DFT results

Within MS-B86bl, neutral V_Hf (next to 4 S and 2 Se) in Hf3TiS2Se6 [#12] (36-atom cell, chemical potentials of the pure elements) (remark: doubtful: it includes the strain energy of another functional's geometry) is found to have a formation energy of 7.67 eV.
CaH2PbO2Br2 [#8] was studied in HSEsol, where its theoretical smallest direct gap equals 4.176 eV.
Within r²SCAN-L, Ni_Al in delafossite AgAlO2 [#166] (dopant: Ni, 14.3%) is found to have a theoretical widest gap near the Fermi level of 1.077 eV and a theoretical gap between filled and empty levels of 0.000 eV. Measurements on undoped AgAlO2 (3-layer polytype, R-3m) find a band gap of 3.2 eV (powder, diffuse reflectance).
Within r²SCAN, a (010) slab of Co7Ga3 [#12] (6.0 Å thick layer) is found to have a work function of 4.84 eV.